formula, space group, system, functional, remark, result, measured
Li2CdGeO4, "C2221, #20", "neutral O vacancy (V_O) (next to 1 Ge), supercell size: 32 atoms", PBE, -, largest shift of a host atom 0.493 Å, -
AlInN2, "R3m, #160", "neutral Al-on-In antisite (Al_In), supercell size: 28 atoms", HSE06@PBE, -, theoretical widest gap near the Fermi level 2.173 eV; theoretical gap between filled and empty levels 2.173 eV, "Al0.5In0.5N (alloy, wurtzite, P63mc): optical gap 2.56 eV (film, sputtered on sapphire, degenerate n-type 10^20-10^21 cm-3, Burstein-Moss shifted)"
Ti4Nb2C3N3, Pm, -, PET-OMAD-S (machine-learned potential), -, shear modulus (Hill average) 163.5 GPa; Young's modulus (Hill average) 405.6 GPa; Poisson's ratio (Hill average) 0.241, -
In2Ga2Se3Te, "P3m1, #156", "substitutional Si on the Ga site (Si_Ga) (next to 1 In and 3 Se), site fraction 1/8", PBE0, -, theoretical gap between filled and empty levels 0.000 eV, -
Ta2MoReS8, Cm, -, PBE+D3(BJ), -, lattice constant a 12.04 Å; lattice constant b 3.221 Å; lattice constant c 11.12 Å; density 7.025 g/cm³; mean distance to the nearest neighbour 2.412 Å; β of the conventional cell 98.98 °, -
α-gallia(0001) surface, -, film thickness 9.0 Å, PBE, -, ionization energy 7.01 eV, -
SnPtTe4(100) surface, "C2/m, #12", film thickness 10.9 Å, PBEsol, -, mean distance to the nearest neighbour 2.745 Å; distance between the film's outermost nuclei 8.605 Å; shortest distance between two atoms 2.689 Å, -
Heusler VCo2Al, -, "neutral vanadium vacancy (Vac_V), supercell size: 32 atoms", PBEsol, "doubtful: the average over energy may be far from the value at the Fermi level itself, and can even change the other way", spin polarisation near the Fermi level 46.71 %, -
Zn3InSe3S, "P4/mmm, #123", -, r²SCAN, -, formation energy -0.56 eV per atom, -
Cd4Zn2SSe5, P3m1, "Mg substituting for Zn (site 2 of 2), 1 in 6", r²SCAN, -, lattice constant a 4.200 Å; lattice constant c 20.75 Å; mean distance from the doped site to its 4 nearest neighbours 2.601 Å; change in volume per atom 0.757 %, -
α-tin(II) sulfide(010) surface, -, film thickness 8.1 Å, PBEsol, doubtful: it includes the strain energy of another functional's geometry, surface energy 0.44 J/m², -
Al5P4As, R3m, "(11-20) surface, 7.9 Å film", LAK, doubtful: it includes the strain energy of another functional's geometry, surface energy 1.02 J/m², -
SnGeSSe, "Pm, #6", "substitutional Ga on the Ge site (Ga_Ge) (next to 3 S), site fraction 1/8", r2SCAN+rVV10, -, lattice constant a 4.583 Å; lattice constant b 3.843 Å; lattice constant c 10.96 Å; mean distance from the doped site to its 3 nearest neighbours 2.467 Å; change in volume per atom -0.517 %, -
Mg2AsCl(11-20) surface, "R3m, #160", film thickness 8.7 Å, HSE06, -, theoretical band gap 1.62 eV, -
sulvanite-type Cu3TaS4, P-43m, "Mg substituting for Cu, 1 in 12", PBEsol, doubtful, net spin moment of the cell 0.410 μB; largest spin moment on one atom 0.056 μB, -
hexagonal H4NF(10-10) surface, -, film thickness 7.5 Å, HSEsol, -, theoretical smallest direct gap 7.479 eV, -
L10 PtZn(110) surface, "P4/mmm, #123", film thickness 12.2 Å, PBE, doubtful, density of states within about 0.2 eV of the Fermi level 0.255 states/eV per atom, -
CaF2 (calcium difluoride), -, "(111)-oriented film, ≈13 Å thick, F → Cl substitution at the outermost F sites", PBE, -, ionization energy 8.56 eV, -
InGa2As2Sb(11-20) surface, "P3m1, #156", film thickness 4.3 Å, PBE, -, theoretical band gap 1.34 eV, -
NiAl, R-3m, -, LDA, -, density of states within about 0.2 eV of the Fermi level 0.395 states/eV per atom; mean Fermi velocity 6.415 10⁵ m/s, -
MnBi2Te4, R-3m, under +3% of biaxial strain in the (0001) plane, rev-vdW-DF2, -, lattice constant a 4.448 Å; lattice constant c 39.66 Å, "unstrained MnBi2Te4 (R-3m): a = 4.334, c = 40.931 Å (room-temperature powder XRD)"
Ti4Co7Ge6, "Im-3m, #229", -, LDA, -, density of states within about 0.4 eV of the Fermi level 0.679 states/eV per atom, -
Ge2Si(100) surface, "Pmn21, #31", 3.9 Å thick hydrogen-passivated film, PET-OMAD-S+D3(BJ) (machine-learned potential), -, surface energy relative to the bulk and H2 molecules 0.436 J/m², -
HfZr3Au6In6, I-42m, "Sn substituting for In (next to 4 Au, 2 Hf, 4 In and 2 Zr), 8.33% Sn", optB88-vdW, -, density of states within about 0.4 eV of the Fermi level 0.615 states/eV per atom, -
Si7C, Cm, "neutral C-on-Si antisite (site 6 of 7), 32-atom cell", PBEsol, -, mean outward shift of the defect site's first shell of neighbours -0.041 Å; largest shift of a host atom 0.668 Å, -
SnSi2CGe2, P3m1, "Ga substituting for Sn, 1 in 4", LDA, doubtful, substitution energy -0.12 eV, -
orthorhombic nickel monogermanide, -, -, r²SCAN, -, density of states within about 0.4 eV of the Fermi level 0.317 states/eV per atom, -
Be2AlGa3O8, "Pm, #6", -, HSE06+D4, doubtful: it includes the strain energy of another functional's geometry, energy of mixing from BeGa2O4 and BeAl2O4 in the P21/m structure 5.827 meV/atom, -
Li6AgZn, R-3m, -, PET-OMat-S (machine-learned potential), -, formation energy -0.14 eV per atom, -
Cs2RbTaO8, "I-42m, #121", "substitutional N on the O site (N_O) (7-fold site), site fraction 1/16", HSE06+D3(BJ), -, theoretical gap between filled and empty levels 3.320 eV; net spin moment of the cell 1 μB; largest spin moment on one atom 0.337 μB, -
Zintl phase sodium thallide(001) surface, -, film thickness 11.2 Å, PBEsol, -, surface energy 0.41 J/m², -
Cd8Se4Te3S, R3m, -, PBE, doubtful: the gap is so narrow that the bands may be inverted, electron effective mass 0.04 electron masses, -